{"formula": "SrV3O7", "sg": "Pmmn", "case": "vanadium-site bismuth (9-fold site), 1 out of 12", "xc": "HISS", "calculated maximum bandgap in the neighbourhood of the Fermi energy [eV]": 2.557, "calculated energy gap between occupied and unoccupied states [eV]": 1.244, "net spin magnetization integrated over the cell [μB]": 10, "largest on-site spin moment [μB]": 0.794}
{"formula": "As", "sg": "P-3m1", "case": "sheet, 4 ML", "xc": "HSE06+D3(BJ)", "calculated bandgap [eV]": 0.62, "measured": "bulk As (grey amorphous): band gap 1.2 eV (300 K)"}
{"formula": "(110)-oriented Hf2RuZn surface", "sg": "P4/mmm", "case": "13.6 Å thin film", "xc": "r²SCAN+SOC", "average DOS within approximately ±0.2 eV of the Fermi level [states/eV per atom]": 0.478}
{"formula": "MgZrPtPd", "sg": "F-43m", "xc": "EAM (force field)", "cell volume per atom [Å³/atom]": 18.3}
{"formula": "(11-20)-oriented LaTlSSe surface", "sg": "R3m", "case": "4.3 Å thin film", "xc": "DFT-PBEsol", "specific surface energy [J m-2]": 0.49}
{"formula": "ZrSeTe", "case": "neutral vacant tellurium site in a sheet, calculated in a cell of 36 atoms", "xc": "DFT-PBEsol", "work function φ [eV]": 4.88}
{"formula": "(100)-oriented ScNi2B2C surface", "sg": "I4/mmm", "case": "5.0 Å thin film", "xc": "DFT (LDA)", "remark": "doubtful: it includes the strain energy of another functional's geometry", "specific surface energy [J m-2]": 2.82}
{"formula": "(001)-oriented WSTe surface", "sg": "F-43m", "case": "10.2 Å thin film", "xc": "DFT-r2SCAN", "work function φ [eV]": 4.76}
{"formula": "Fe2Se2S", "sg": "C2", "xc": "v2-sregTM", "average DOS within approximately ±0.4 eV of the Fermi level [states/eV per atom]": 0.734}
{"formula": "TaSi2", "sg": "P3_212", "case": "silicon-site titanium, 1 out of 18", "xc": "r²SCAN+SOC", "substitution energy [eV]": 0.83}
{"formula": "Ni3PtO8", "sg": "P-3m1", "xc": "DFT-HSE06", "conduction-band effective mass [m_e]": 0.92}
{"formula": "Sr2NiCuAs2", "sg": "P-6m2", "xc": "DFT-PBEsol", "remark": "doubtful", "average DOS within approximately ±0.4 eV of the Fermi level [states/eV per atom]": 0.389}
{"formula": "MgNi3F8", "sg": "R-3m", "case": "sheet, 2 ML", "xc": "vdW-DF", "net magnetic moment μ [μB/atom]": 0.50}
{"formula": "Sr4Sn2PO7", "sg": "Cmm2", "case": "dopants far apart", "xc": "PBEsol+SOC", "remark": "doubtful: the moment doesn't fit the electron count, so bands are partly filled on this k-mesh", "net spin magnetization integrated over the cell [μB]": 0.860, "largest on-site spin moment [μB]": 0.114, "maximum absolute m_orb over all atomic sites [μB]": 0.002}
{"formula": "Y4AlCl5", "sg": "C2/m", "xc": "DFT-r2SCAN", "average DOS within approximately ±0.2 eV of the Fermi level [states/eV per atom]": 0.325}
{"formula": "A15 Nb3Ge", "case": "niobium-site yttrium, 1 out of 24", "xc": "DFT-r2SCAN", "remark": "doubtful: the average over energy may be far from the value at the Fermi level itself, and can even change the other way", "average DOS within approximately ±0.4 eV of the Fermi level [states/eV per atom]": 0.983}
{"formula": "TaTiFe", "sg": "Imma", "xc": "PET-OMat-S (machine-learned potential)", "G_Hill [GPa]": 76.17, "Hill Young's modulus E_H [GPa]": 199.3, "Poisson's ratio ν_H in the Hill approximation": 0.308, "isotropic aggregate V_P [km s⁻¹]": 5.101, "polycrystalline transverse sound velocity [km s⁻¹]": 2.684, "Debye temperature derived from elastic moduli [K]": 363.1}
{"formula": "Ag4Cu2AsPSe8", "sg": "C2", "xc": "B1WC", "remark": "doubtful: it includes the strain energy of another functional's geometry", "ΔE_mix vs. I-4 Ag2CuPSe4 and I-4 Ag2CuAsSe4 [meV/atom]": 0.710}
{"formula": "(110)-oriented La2AuCu surface", "sg": "Pmn2_1", "case": "7.9 Å thin film", "xc": "r²SCAN+rVV10", "specific surface energy [J m-2]": 1.15}
{"formula": "(001)-oriented monoclinic NaSbS2 surface", "sg": "C2/c", "case": "5.7 Å thin film", "xc": "DFT (LDA)", "E_vac − E_CBM [eV]": 4.18}
{"formula": "(100)-oriented Cu2NiO3 surface", "sg": "Pmmn", "case": "7.9 Å thin film", "xc": "MACE-MPA-0 (machine-learned potential)", "remark": "not the ground state", "specific surface energy [J m-2]": 0.91}
{"formula": "Zr4Sn2CN", "sg": "P-3m1", "case": "neutral tin-on-zirconium antisite defect (next to 3 C), 32-atom host supercell, chemical potentials taken from the elemental phases", "xc": "r²SCAN+SOC", "energy of formation [eV]": 4.50}
{"formula": "CaRhPtGa2", "sg": "P4/nmm", "xc": "DFT-PBEsol", "heat of formation [eV per atom]": -0.80}
{"formula": "TaO2", "sg": "P2_1/c", "xc": "DFT-HSE06", "calculated minimum direct band gap [eV]": 1.471, "measured": "TaO2 (P42/mnm): band gap 0.3 eV (film, spectroscopic ellipsometry)"}
{"formula": "Au4Ag7", "sg": "P-6m2", "case": "gold-site platinum (11-fold site), 1 out of 16", "xc": "optB88-vdW", "average DOS within approximately ±0.4 eV of the Fermi level [states/eV per atom]": 0.284}
{"formula": "Fe5Co3", "sg": "R-3m", "case": "iron-site ruthenium (next to 5 Co and 3 Fe), 1 out of 20", "xc": "r²SCAN+rVV10", "remark": "doubtful: it includes the strain energy of another functional's geometry", "substitution energy [eV]": 0.63}
{"formula": "Na2HgBr4", "sg": "Cmmm", "case": "neutral Hg-on-Na antisite, 28-atom cell, from the pure elements", "xc": "DFT-PBEsol", "energy of formation [eV]": 3.35}
{"formula": "Sc6As5Se", "sg": "C2/m", "xc": "DFT-HSE06", "average DOS within approximately ±0.4 eV of the Fermi level [states/eV per atom]": 0.159}
{"formula": "(010)-oriented LiPoO2Br surface", "sg": "P2_1/m", "case": "6.1 Å thin film", "xc": "r²SCAN+rVV10", "E_vac − E_CBM [eV]": 3.11}
{"formula": "Ta3WMo8", "sg": "Immm", "xc": "DFT-PBEsol", "heat of formation [eV per atom]": -0.13}
{"formula": "In5N2P3", "sg": "Cm", "xc": "DFT-PBEsol", "Debye temperature derived from elastic moduli [K]": 309.1}
{"formula": "CaZnAsCl", "case": "chlorine-site selenium in a sheet, 1 out of 8", "xc": "DFT-PBEsol", "substitution energy [eV]": 2.44}